We ran PBE on B1 ZnTe and found that its volume per atom is 23.9 Å^3/atom. Experiment gives ZnTe (F-43m) a volume of 28.22 Å³/atom (diffraction).